{"compound": "tetragonal YTiAl2O6", "space_group": "I-42m", "method": "PBE", "lowest optical phonon at the zone centre (negative if imaginary) [cm⁻¹]": -237.9}
{"compound": "orthorhombic NiGe", "method": "MS2", "density of states within about 0.2 eV of the Fermi level [states/eV per atom]": 0.277}
{"compound": "cubic MnPtNiIn", "space_group": "F-43m", "method": "revTPSS", "magnetic moment [μB/atom]": 1.08}
{"compound": "trigonal InGaS2", "space_group": "P-3m1", "system": "at the lattice parameters of InGaSe2", "method": "r2SCAN+rVV10", "lowest optical phonon at the zone centre (negative if imaginary) [cm⁻¹]": 17.76}
{"compound": "Heusler FeCo2In", "space_group": "Fm-3m", "system": "+1% uniaxial strain parallel to [111]", "method": "PBEsol", "remark": "doubtful", "density of states within about 0.2 eV of the Fermi level [states/eV per atom]": 0.335, "spin polarisation near the Fermi level [%]": 25.03}
{"compound": "tetragonal SrZrO3", "space_group": "P4mm", "method": "PBEsol", "volume [Å³/atom]": 14.1, "experiment": "SrZrO3 (Pnma): volume 13.79 Å³/atom (diffraction)"}
{"compound": "Pt5Al3", "space_group": "Pbam", "system": "+2.4% biaxial strain in the (001) plane", "method": "PET-OMat-S (machine-learned potential)", "volume [Å³/atom]": 15.1}
{"compound": "tetragonal Al2PAs", "space_group": "P-4m2", "method": "PBE", "volume [Å³/atom]": 22.2}
{"compound": "cubic CuIn2O4", "space_group": "Fd-3m", "method": "PBEsol", "calculated band gap [eV]": 0.00}
{"compound": "trigonal IrTe2", "space_group": "P-3m1", "method": "PBE+D3(BJ)", "resistivity times mean free path, ρλ (in the basal plane) [10⁻¹⁶ Ω m²]": 10.69, "resistivity times mean free path, ρλ (along c) [10⁻¹⁶ Ω m²]": 17.86}
{"compound": "CuCd2GaTe4", "space_group": "Cm", "method": "MACE-MPA-0 (machine-learned potential)", "lowest optical phonon at the zone centre (negative if imaginary) [cm⁻¹]": 33.01}
{"compound": "tetragonal Sr2ScTaO6", "space_group": "P4/mmm", "system": "[110], [001] shear strain component = +3.6%", "method": "PBEsol", "remark": "doubtful", "electron effective mass [m_e]": 0.44}
{"compound": "tetragonal NbAl", "space_group": "P4/mmm", "method": "SevenNet-l3i5 (machine-learned potential)", "remark": "without LO-TO splitting", "highest zone-center phonon [cm-1]": 256}
{"compound": "orthorhombic Sb2ClBr5", "space_group": "Amm2", "system": "at the lattice parameters of Ru2ClBr5", "method": "PBE+D3(BJ)", "mean distance to the nearest neighbour [Å]": 2.733, "mean distance from the Sb site to its 6 nearest neighbours [Å]": 2.755}
{"compound": "tetragonal BaCaTi2O6", "space_group": "P4/mmm", "method": "r²SCAN", "electron effective mass [m_e]": 0.62}
{"compound": "tetragonal RuNiAl2", "space_group": "P4/mmm", "method": "r²SCAN", "remark": "doubtful: it includes the strain energy of another functional's geometry", "formation energy [eV/atom]": -0.73}
{"compound": "bcc Ti", "system": "at 2 GPa", "method": "GFN1-xTB (tight binding)", "volume [Å³/atom]": 17.5, "experiment": "Ti (Im-3m) at ambient pressure: volume 17.68 Å³/atom (298 K, diffraction)"}
{"compound": "Cu2MnSnSe4", "space_group": "I-42m", "system": "on the lattice of Cu2MnSnS4", "method": "PBE", "mean distance to the nearest neighbour [Å]": 2.346, "mean distance from the Se site to its 4 nearest neighbours [Å]": 2.382}
{"compound": "CdHgTe2", "space_group": "P-4m2", "method": "HSE06", "calculated band gap [eV]": 0.57}
{"compound": "orthorhombic Ta2VCN2", "space_group": "Amm2", "method": "PET-OMat-S (machine-learned potential)", "volume [Å³/atom]": 11.2}
{"compound": "orthorhombic As", "system": "at 2 GPa", "method": "r2SCAN+rVV10", "remark": "doubtful: it relaxed to a cell whose proportions differ from the given one's by over 8%", "volume [Å³/atom]": 22.2, "experiment": "As (Cmce) at ambient pressure: volume 22.13 Å³/atom (diffraction)"}
{"compound": "YSn3", "space_group": "Pm-3m", "method": "PET-MAD-S 1.6 (machine-learned potential)", "longitudinal speed of sound in a polycrystal [km/s]": 3.112, "transverse speed of sound in a polycrystal [km/s]": 1.177, "elastic Debye temperature [K]": 134.3, "experiment": "Debye temperature 210 K (calorimetric)"}
{"compound": "tetragonal SnSi4C5", "space_group": "I-4m2", "system": "(100) in-plane biaxial strain of +3%, no out-of-plane cell relaxation", "method": "LDA", "calculated band gap [eV]": 0.87}
{"compound": "rhombohedral PdNi", "space_group": "R-3m", "system": "biaxially strained by +1% in the (0001) plane", "method": "LDA", "volume [Å³/atom]": 12.5}
{"compound": "SnGeSi2O8", "space_group": "Pm", "system": "+2% biaxial strain in the (001) plane, other dimensions held", "method": "r²SCAN", "calculated band gap [eV]": 2.51}
{"compound": "trigonal ZnGeN2", "space_group": "P3m1", "method": "PBEsol", "volume [Å³/atom]": 11.7, "experiment": "ZnGeN2 (Pna21): volume 11.40 Å³/atom (diffraction)"}
{"compound": "NbW3Se8", "space_group": "Pmm2", "system": "+2.4% uniaxial strain along [100]", "method": "PBE+D3(BJ)", "calculated band gap [eV]": 0.00}
{"compound": "GeSiN2O", "space_group": "Cm", "system": "-1% uniaxial strain along [100]", "method": "PBE", "volume [Å³/atom]": 13.0}
{"compound": "tetragonal Pb2ZrTiO6", "space_group": "P4/mmm", "method": "r²SCAN", "lowest optical phonon at the zone centre (negative if imaginary) [cm⁻¹]": -225.6}
{"compound": "W2MoS3Se3", "system": "sheet", "method": "PBEsol", "remark": "doubtful", "hole mass (harmonic mean over directions) [m_e]": 0.510}
{"compound": "trigonal In2GaPAs2", "space_group": "P3m1", "system": "+1% uniaxial strain parallel to [0001]", "method": "PBE", "energy relative to the unstrained cell [meV/atom]": 0.885, "uniaxial stress, positive in tension [GPa]": 0.998}
{"compound": "TlAlTe2", "space_group": "I4/mcm", "method": "WC", "calculated smallest direct gap [eV]": 0.572}